Task: estimate the hybrid DFT (HSE06) result for In7As5Te3 [Cm].
Answer: computed bandgap energy 0.80 eV

Task: estimate the DFT (r2SCAN) result for the ScNi4Si (21-30) surface [P63/mmc] (ISPIN = 1).
Answer: work function φ 4.04 eV

Task: estimate the DFT (r2SCAN) result for Co5Pt6Si [P4/mmm].
Answer: computed bandgap energy 0.00 eV

Q: What does DFT (r2SCAN) give for the Hf2IrN2 (110) surface [I4/mmm]?
A: The surface energy γ is 1.68 J/m².

Q: What does DFT (r2SCAN) give for Cu4Mg7PtAl4Se16 [P-4]?
A: The magnetic moment is 0.00 Bohr magnetons per atom.

Task: estimate the r2SCAN+rVV10 result for CsTi11Bi3 [P-3m1].
Answer: ⟨γ⟩_Wulff 0.41 J/m², relative area of the most exposed facet family in the Wulff construction 81 %, flatness of the minimum-surface-energy crystal shape 7.53, elongation ratio of the Wulff shape 1, Wadell sphericity of the Wulff polyhedron 0.51 and energy of formation for a particle 5 nanometres in size -0.038 eV per atom

Task: estimate the r2SCAN+U+rVV10 result for CaMg5Ni2O8 [I4/mmm].
Answer: maximum local moment m_max 1.66 μ_B, J_s 0.00 T and FM stabilisation energy against the most favourable competing order -124 meV per magnetic atom

Task: estimate the hybrid DFT (HSE06) result for GaAlSe3 [Cc].
Answer: computed minimum direct band gap 2.43 eV

Q: What does r2SCAN+DMFT at 600 K, paramagnetic give for NaCl-type MnN (double counting: following, kelvin: 600)?
A: The paramagnetic DMFT band gap is 0.0 eV, the largest long-lived local moment along one axis in paramagnetic DMFT is 3.13 μ_B and the largest instantaneous local magnetic moment along one axis from DMFT is 3.41 μ_B.

Task: estimate the DFT (r2SCAN) result for Co3Zn4 [P-3m1].
Answer: enthalpy of formation 0.03 eV per atom

Task: estimate the DFT (r2SCAN) result for ScH2Cl [P-3m1].
Answer: computed bandgap energy 0.33 eV

Task: estimate the r2SCAN+rVV10 result for CsLa7As4Te2Se [I-4m2].
Answer: enthalpy of formation -1.76 eV per atom

Q: What does r2SCAN+rVV10 give for Sr2La2As3 [R-3m]?
A: The enthalpy of formation is -1.48 eV per atom.

Task: estimate the DFT (r2SCAN) result for the TiAl3-type TaPd3 (111) surface.
Answer: work function φ 4.52 eV

Q: What does DFT (r2SCAN) give for the MgBeC (10-11) surface [P63/mmc]?
A: The surface energy γ is 1.56 J/m².

Task: estimate the DFT (r2SCAN) result for BaRuO3 [P63/mmc].
Answer: maximum local moment m_max 0.67 μ_B, J_s 0.05 T and FM stabilisation energy against the most favourable competing order -13 meV per magnetic atom
In experiments on BaRuO3 (3C cubic perovskite, Pm-3m), the saturation moment per atom is 0.16 μB.